Computed values

| Crystal | Symmetry | Case | Method | Remark | Result |
|---|---|---|---|---|---|
| RbSn2As2 | P-3m1 | - | r²SCAN+rVV10 | - | computed energy band gap 0.00 eV |
| Ga12O17S | Cm | - | r²SCAN | - | net magnetization 0.00 Bohr magnetons per atom |
| AgHg2BS4 | Pmn21 | (120)-oriented surface | r²SCAN | - | γ_surf 0.21 J m⁻² |
| HoZnPO | R-3m | - | HSE | 4f levels left out | computed energy band gap 1.91 eV |
| LiCaMgSiN3 | C2/m | - | an estimate of Ce³⁺'s light (PBEsol ΔSCF and a learned potential's force constants, scaled to measurement) | - | estimated Ce³⁺ 5d→4f emission energy 1.92 eV |
| AgPO3 | C2/c | - | r²SCAN | - | shear modulus G 15 GPa; Young's modulus E 41 GPa |
| MgBeSi2As4 | I-4 | B atom occupying a Si lattice site (B(Si)) | derived from HSE06 and from a hydrogen-like model (on r²SCAN's band mass) | - | ΔE between dopant acceptor level EA and nearest band edge 0.07 eV |
| Ni2SbTe | P-6m2 | (10-11)-oriented surface, slab: large | r²SCAN | - | E_ads(F) from r2SCAN -0.02 eV |
| NaLiCu4Sn2 | P-3m1 | - | r²SCAN+rVV10 | - | average volume per atom 18.4 Å³/atom |
| Al2O3 | C2/c | (111) surface | GGA-PBEsol | - | ionization potential (IP) 6.69 eV |
| Bi3Sb2Cl15 | Cc | - | r²SCAN+rVV10 | - | ΔEf -1.16 eV/atom |
| Ga6Al10B | R3m | - | r²SCAN | - | average volume per atom 15.9 Å³/atom |